DFT results

Calculations on trigonal MoReS2Te2 (P3m1, trigonal) ((0001) biaxial strain, ε∥ = +2%, ε⊥ = 0) with PBE+D3(BJ) yield a mean distance to the nearest neighbour of 2.513 Å, a shortest distance from Mo to its first shell of neighbours of 2.426 Å and a longest distance from Mo to its first shell of neighbours of 2.715 Å.
With PBEsol+SOC, we obtain for L12 Pt3Ga (Pm-3m) (+3% uniaxial strain along [001]) a theoretical band gap of 0.0 eV.
Calculations on hexagonal ordered Si0.5Ge0.5 (P6_3mc, hexagonal) (starting from the P63mc structure) with GFN1-xTB (tight binding) yield a bulk modulus of 77 GPa.
Calculations on tetragonal LaAsO4 (I4_1/amd, tetragonal) with r²SCAN (remark: without LO-TO splitting) yield a highest zone-center phonon frequency of 854 cm-1.
With GFN1-xTB (tight binding), we obtain for AlW6 (Fmmm) a lowest optical phonon at the zone centre (negative if imaginary) of -71.44 cm⁻¹.
With r²SCAN, we obtain for hexagonal CdRbBr3 (P6_3mc, hexagonal) a lattice constant a of 7.619 Å, a lattice constant c of 6.740 Å, a density of 4.289 g/cm³ and a mean distance to the nearest neighbour of 2.989 Å. As measured, CdRbBr3 (NH4CdCl3 type, Pnma) has a density of 4.68 g/cm³.
With HSE06@PBE, we obtain for hexagonal BN (P-6m2, hexagonal) (uniaxial ε_[11-20] = +1%, ε⊥ = 0) a theoretical band gap of 5.6 eV. When unstrained BN (P-6m2) is measured, the optical gap is 6.04 eV (deep-UV cryogenic micro-photoluminescence of the exciton).
With r²SCAN, we obtain for trigonal ScBP2 (P-3m1, trigonal) (P = 2.5 GPa) a change in volume of -2.181 %.
Calculations on a nanosheet of ordered In0.5Ga0.5S (+2% in-plane biaxial strain) with WC (remark: doubtful) yield a hole mass (harmonic mean over directions) of 2.821 m_e.
Calculations on cubic HfOS (P2_13, cubic) with PET-MAD-S 1.6+D3(BJ) (machine-learned potential) yield a volume of 15 Å³/atom.
With PBE, we obtain for rhombohedral ordered GaP0.2Sb0.8 (R3m, rhombohedral) (remark: doubtful) a density of states within about 0.2 eV of the Fermi level of 0.041 states/eV per atom.
Calculations on rhombohedral Pb5C4Ge (R3m, rhombohedral) with PET-OMAD-S (machine-learned potential) (remark: doubtful: it includes the strain energy of another functional's geometry) yield a formation energy of 1.3 eV/atom.
With CHGNet 0.3.0 (machine-learned potential), we obtain for rhombohedral NiPd (R-3m, rhombohedral) (under biaxial strain of -1.5% in the (0001) plane) an energy relative to the unstrained cell of 5.730 meV/atom and a mean in-plane stress, positive in tension of -4.525 GPa.
Calculations on monoclinic ordered InAs0.25P0.25Sb0.5 (Pm, monoclinic) (-1% [100] uniaxial strain) with PBE yield a lattice constant a of 6.264 Å, a lattice constant b of 4.506 Å, a lattice constant c of 9.047 Å, a density of 5.258 g/cm³, a mean distance to the nearest neighbour of 2.679 Å and a shortest distance from In to its first shell of neighbours of 2.590 Å.
With PBEsol, we obtain for orthorhombic Sn2Nb (Fddd, orthorhombic) (+1.2% [001] uniaxial strain) a longest distance from Nb to its first shell of neighbours of 2.950 Å and a mean transverse strain of -0.287 %.
With r²SCAN, we obtain for orthorhombic MgSiAs2O8 (Amm2, orthorhombic) (uniaxial ε_[010] = +2%, ε⊥ = 0) a mean distance to the nearest neighbour of 1.718 Å, a shortest distance from Si to its first shell of neighbours of 1.788 Å and a longest distance from Si to its first shell of neighbours of 1.866 Å.
Calculations on antiperovskite PbCa3O (+2% [110] uniaxial strain) with AM05 yield an energy relative to the unstrained cell of 3.049 meV/atom and a uniaxial stress, positive in tension of 2.153 GPa.
Calculations on rhombohedral InYN2 (R-3m, rhombohedral) with LDA yield an elastic constant C13 of 104.4 GPa, an elastic constant C33 of 316.5 GPa, an elastic constant C44 of 73.04 GPa, a Poisson's ratio (Hill average) of 0.289, a longitudinal speed of sound in a polycrystal of 6.461 km/s and a transverse speed of sound in a polycrystal of 3.521 km/s.
With PBE0@PBE, we obtain for orthorhombic Au2GeS3 (Fdd2, orthorhombic) a theoretical band gap of 1.9 eV.
With PBEsol, we obtain for trigonal ordered Si0.25Ge0.75 (P3m1, trigonal) (under biaxial strain of +2% in the (0001) plane) a lattice constant a of 4.026 Å, a lattice constant c of 19.42 Å, a density of 4.494 g/cm³, a mean distance to the nearest neighbour of 2.438 Å, a shortest distance from Ge to its first shell of neighbours of 2.415 Å and a longest distance from Ge to its first shell of neighbours of 2.474 Å.
With AM05, we obtain for cubic PbCsBr3 (Pm-3m, cubic) (under biaxial strain of +2% in the (111) plane) an energy relative to the unstrained cell of 2.001 meV/atom and a mean in-plane stress, positive in tension of 0.401 GPa.
With optB88-vdW, we obtain for trigonal ordered Mg0.5Cd0.5Te (P3m1, trigonal) (P = 8 GPa) a hole mass (harmonic mean over directions) of 0.333 m_e.
Calculations on tetragonal In3P2As (I-4m2, tetragonal) with GFN1-xTB (tight binding) yield a bulk modulus of 62 GPa.
With LDA, we obtain for tetragonal NbZrSrKO6 (P4_2/mmc, tetragonal) (remark: doubtful: it includes the strain energy of another functional's geometry) a formation energy of -3.5 eV/atom.